## SrHfO3 (Pnma)
HSEsol results
formation enthalpy: -3.56 eV per atom
measured: formation enthalpy -426.26 kcal/mol, or -3.6969 eV/atom (298 K)

## caesium bismuth bromide (P-3m1, #164)
HSEsol results
computed band gap E$_{g}$: 3.13 eV
measured: optical gap 2.58 eV (layered vacancy-ordered triple perovskite, powder, 300 K, diffuse reflectance)

## zircon-type terbium(III) phosphate
B3LYP results
remark: 4f levels left out
computed direct gap E$_{g}$^dir: 8.11 eV

## rock-salt RbBr (Fm-3m)
vdW-DF-cx results
incompressibility: 13 GPa
measured: bulk modulus 13 GPa (polycrystal, 298 K)

## YAu$_{3}$ (Pmmn, #59)
MACE-MPA-0 (a learned potential that was trained on PBE), at its own relaxed structure and not DFT's results
volume: 20.3 Å³/atom

## Zr2SnC MAX phase (P63/mmc)
B3LYP results
C$_{33}$: 226 GPa
C$_{44}$: 83.7 GPa
C$_{66}$: 73.6 GPa

## green phase Y-211
BLYP results
remark: of the electrons alone, at long wavelengths
RI: 2.46
linear birefringence: 0.483

## nickel monoboride (Cmcm, #63)
B3LYP results
lattice constant a: 2.966 Å
unit cell dimension b: 7.357 Å
c: 2.985 Å
measured: a = 2.93 Å (oC8, on the paper's own axes)

## hexagonal zinc monosulfide
optB88-vdW results
formation enthalpy: -0.89 eV per atom
measured: ZnS (sphalerite, F-43m): formation enthalpy -206.9 kJ/mol (298 K)

## β-HfB$_{2}$O$_{5}$
BLYP results
volume: 8.9 Å³/atom

## palladium thiophosphate (P-3m1, #164)
vdW-DF2 results
lattice constant a: 7.246 Å
c: 7.527 Å
measured: a = 6.836, c = 7.239 Å (trigonal, single crystal)

## cubic strontium titanium trioxide (Pm-3m, #221)
DFT-LDA results
polycrystalline shear modulus G: 126 GPa
effective isotropic Young modulus Y: 312 GPa
aggregate Poisson's ratio: 0.242
C$_{11}$: 384 GPa
C$_{12}$: 111 GPa
C$_{13}$: 111 GPa
measured: shear modulus 115 GPa, Young's modulus 285 GPa, Poisson's ratio 0.226 (perovskite, 298 K, Hill average of single-crystal elastic constants, ultrasonic pulse), C11 315.6 GPa (single crystal, 300 K), C12 100.64 GPa (cubic, single crystal, 298 K)

## W$_{5}$B$_{21}$ (P6$_{3}$/m, #176)
r²SCANh results
lattice constant a: 8.953 Å
c: 6.329 Å

## C15 TaV$_{2}$ (Fd-3m, #227)
optB88-vdW results
magnetization M: 0.00 μ_B/atom

## rock-salt vanadium(III) nitride
PBE+D3 results
site-resolved spin magnetic moment of V: 0.00 Bohr magnetons

## potassium red bronze (KMo$_{3}$O$_{9}$), using the r2SCAN+U-optimized structure
r²SCAN with its own U and V results
computed band gap E$_{g}$: 1.22 eV